Simulation summary

Ti2GaC (R3m, no. 160); HSE06; volume: 13.5 Å³ per atom
ScNi2 (Fd-3m); MACE-MPA-0 (machine-learned potential); volume: 13.7 Å³ per atom [experiment: volume 13.72 Å³/atom (diffraction)]
Cs2InCrBr6 (Fm-3m, no. 225); PBEsol (remark: not the ground state); volume: 33.3 Å³ per atom
Zn2CrS4 (Fmm2, no. 42); rev-vdW-DF2; volume: 21.7 Å³ per atom
tetradymite-type Bi2Te2Se (R-3m, no. 166), +0.75% strain applied along the [1-100] axis; r²SCAN+D3(BJ); volume: 33.0 Å³ per atom
Ga6AlAsSb6 (R3m, no. 160), at a pressure of 4 GPa; PBEsol; volume: 26.1 Å³ per atom
Co3Fe (P63/mmc, no. 194); TPSS; volume: 10.8 Å³ per atom
P (P42/mnm, no. 136); vdW-DF-C09; volume: 17.2 Å³ per atom [experiment: P (Cmce): volume 19.03 Å³/atom (293 K, diffraction)]